Calculated properties

1. AlPS4 in No. 112, ε_biax = +2.4% in the (001) plane: DFT (r2SCAN) calculated band gap 2.83 eV
2. R8 Ge in No. 148, ε_biax = -1.5% in the (11-20) plane: GFN1-xTB (tight binding) volume 22.0 Å³/atom; vs measured: unstrained Ge (Fd-3m): volume 22.63 Å³/atom (298 K, diffraction)
3. Sr2HfSnO6 in I4/m: DFT (LDA) mean electron mass 0.37 m_e
4. MgLa2TiO6 in No. 14, ε_[100] = +2%, uniaxial: mBJ calculated smallest direct gap 3.932 eV
5. CoPdGe2 in No. 31, ε_[100] = +3%, uniaxial: DFT-PBE calculated band gap 0.00 eV
6. Zr4Sn2CN in No. 164: PET-OMat-S (machine-learned potential) bulk modulus 129 GPa
7. CoNiGeSi in No. 31: SevenNet-l3i5 (machine-learned potential) energy of formation -0.40 eV/atom
8. Ag2PdSn in No. 156: DFT (r2SCAN) calculated band gap 0.00 eV
9. LaAs in No. 216: MACE-MPA-0 (machine-learned potential) volume 39.5 Å³/atom; vs measured: LaAs (Fm-3m): volume 28.72 Å³/atom (diffraction)
10. AlBNP in No. 156: r2SCAN+rVV10 (remark: doubtful: two programs disagree under rev-vdW-DF2) lattice constant c 9.202 Å
11. HfVSi in F-43m: PET-OMat-S (machine-learned potential) energy of formation 0.38 eV/atom
12. γ-TaNO: DFT-PBEsol volume 13.4 Å³/atom; vs measured: volume 13.51 Å³/atom (diffraction)
13. MoWSSe3 in No. 156, ε_[0001] = +1.5%, uniaxial: rev-vdW-DF2 mean transverse strain -0.062 %
14. InAlS3 in No. 194: DFT-PBEsol hole mass (harmonic mean over directions) 0.727 m_e
15. TaW3Ag in Cm: r2SCAN+rVV10 calculated band gap 0.00 eV
16. Mg5Cd2O7 in No. 139: DFT-PBE volume 11.0 Å³/atom
17. KTaO3 in No. 63: DFT-PBE energy of formation -2.49 eV/atom; vs measured: KTaO3 (perovskite, Pm-3m): formation enthalpy -1408 kJ/mol (powder, calorimetry)
18. ordered Sn0.125Ge0.75Si0.125 in No. 8, ε_biax = +3% in the (001) plane: PET-OMAD-S (machine-learned potential) energy relative to the unstrained cell 14.43 meV/atom, mean in-plane stress, positive in tension 3.087 GPa
19. TiSiO4 in Cmmm, +0.5% biaxial strain in the (010) plane: DFT (LDA) calculated band gap 0.91 eV
20. HfNb2C3 in No. 12: DFT-PBE density 9.511 g/cm³, mean distance to the nearest neighbour 2.255 Å, lattice constant a 5.549 Å, lattice constant b 9.612 Å, lattice constant c 5.559 Å, β of the conventional cell 109.4 °
21. AlB4N5 in No. 160: GFN1-xTB (tight binding) calculated smallest direct gap 1.082 eV
22. NiWO4 in P2/c, +2% uniaxial strain along [100]: SevenNet-l3i5 (machine-learned potential) (remark: not the ground state) volume 11.3 Å³/atom; vs measured: unstrained NiWO4 (P2/c): volume 10.65 Å³/atom (diffraction)
23. SnGeSiO6 in No. 3: SevenNet-0 (machine-learned potential) energy of formation -1.92 eV/atom
24. MnCoNiSi in No. 216: DFT-PBE density 7.281 g/cm³, mean distance to the nearest neighbour 2.459 Å, lattice constant a 5.678 Å, mean distance from the Si site to its 8 nearest neighbours 2.459 Å
25. zinc-blende ZnSe: PBEsol+D3(BJ)+SOC bulk modulus 70 GPa; vs measured: bulk modulus 60 GPa (zincblende)
26. A15 V3Pb: DFT-PBEsol volume 15.2 Å³/atom; vs measured: volume 15.04 Å³/atom (diffraction)
27. rock-salt ScAs: DFT (LDA) bulk modulus 100 GPa
28. Ga4PAs3 in R3m: DFT-PBE lattice constant a 4.021 Å, lattice constant c 39.40 Å, density 4.827 g/cm³, mean distance to the nearest neighbour 2.446 Å, shortest distance from Ga to its first shell of neighbours 2.389 Å, longest distance from Ga to its first shell of neighbours 2.489 Å
29. VC in No. 225, at the lattice parameters of TaC: DFT-PBE net moment 0.00 μB/atom
30. cubic HfO2 in Fm-3m: DFT (r2SCAN) (remark: doubtful: it includes the strain energy of another functional's geometry) energy relative to the anatase structure 54.59 meV/atom
31. NbNF in No. 31: DFT (LDA) calculated band gap 0.00 eV
32. ordered Sc0.5Al0.5N in No. 156, at the lattice parameters of InAlN2: DFT (r2SCAN) hole mass (harmonic mean over directions) 2.346 m_e